Simulation summary

* zinc blende InSb (F$\bar{4}$3m, cubic), -1% uniaxial strain along [111]: r2SCAN+rVV10 average volume per atom 34.6 Å³/atom; vs experiment: unstrained InSb (F-43m): volume 34.12 Å³/atom (diffraction)
* CdHgTe2 (P-4m2), at 3 GPa: Stillinger-Weber (force field) average volume per atom 31.7 Å³/atom
* Sc$_{2}$In$_{3}$AlN$_{6}$ (Fmmm, orthorhombic): DFT (PBE) average volume per atom 11.9 Å³/atom
* GaAlAsSb (Pmm2, orthorhombic): PET-MAD-S 1.6 (machine-learned potential) average volume per atom 25.9 Å³/atom
* CdB2CGe (Ima2), at 9 GPa: MACE-MPA-0 (machine-learned potential) average volume per atom 12.8 Å³/atom
* LiEuHfWO$_{6}$ (F$\bar{4}$3m, cubic): DFT (PBEsol) average volume per atom 12.6 Å³/atom
* Zr$_{3}$TiN$_{4}$ (Pmmm, orthorhombic), +1.6% biaxial strain in the (010) plane: PET-OMAD-S (machine-learned potential) average volume per atom 11.5 Å³/atom
* In$_{3}$GaN$_{4}$ (P3m1, trigonal), +1% biaxial strain in the (0001) plane: CHGNet 0.3.0 (machine-learned potential) average volume per atom 15.1 Å³/atom